Crystal & Symmetry & measured & Functional & Volume [Å3/atom] \\
\hline
Co2CuAu3In6 & P2/m & - & SevenNet-0 (machine-learned potential) & 20.7 \\
Sn5Si4Ge & R3m & - & PET-OMat-S (machine-learned potential) & 28.2 \\
Mg6As2BiSb & Fmm2 & - & SevenNet-0 (machine-learned potential) & 27.2 \\
YSc2InN4 & I-4m2 & - & r2SCAN & 12.6 \\
iron pyrite (FeS2) & - & volume 13.24 Å³/atom (diffraction) & PET-OMat-S (machine-learned potential) & 13.0 \\
In3NP2 & P3m1 & - & PET-OMAD-S (machine-learned potential) & 21.9 \\
Li2TaNbO6 & R3 & - & vdW-DF2 & 11.3 \\
lithium nitride hydride & I41/a & volume 9.79 Å³/atom (293 K, diffraction) & LDA & 9.0 \\
tantalum phosphide & P-6m2 & - & PBEsol & 15.5 \\
ordered Sn0.5Ge0.5O2 & Pmmm & - & r2SCAN & 10.8 \\
Li4Mg & C2/m & - & MEAM (force field) & 21.3 \\
MnFeGe2 & P21 & - & PET-OMat-S (machine-learned potential) & 13.2 \\
NaCu4O4 & P-3m1 & - & MACE-MPA-0 (machine-learned potential) & 12.5 \\
PbSnSTe & R3m & - & PET-OMAD-S (machine-learned potential) & 28.3 \\
AlGaNP & Pmn21 & - & MACE-MPA-0 (machine-learned potential) & 15.6 \\
ordered Sc0.5In0.5N & P4/mmm & - & PBEsol & 11.9 \\
Ge2SbAuTe5 & P3m1 & - & PET-OMat-S (machine-learned potential) & 28.1 \\
Ta3W2C5 & Immm & - & revPBE & 11.0 \\
InAlPAs & Pmm2 & - & r2SCAN & 24.2 \\
ScZnInO4 & R3m & - & SevenNet-l3i5 (machine-learned potential) & 13.1 \\
ordered PbS0.5Se0.5 & R-3m & - & PBE & 28.5 \\
MnCoO2 & P-3m1 & - & PBEsol & 8.7 \\
Ta2NbN3 & P-62m & - & TPSS & 11.6 \\
ordered Hf0.75Zr0.25O2 & P-42m & - & SevenNet-l3i5 (machine-learned potential) & 11.4 \\